Calculated properties

- Cu3Ag3P2S8 in #1: evGW@r2SCAN theoretical max. energy gap near E_F 2.017 eV, theoretical E_gap (HOMO-LUMO) 2.017 eV [measured: Ag1.5Cu1.5PS4 (alloy, Pmn21): band gap = 2.37 eV (diffuse reflectance)]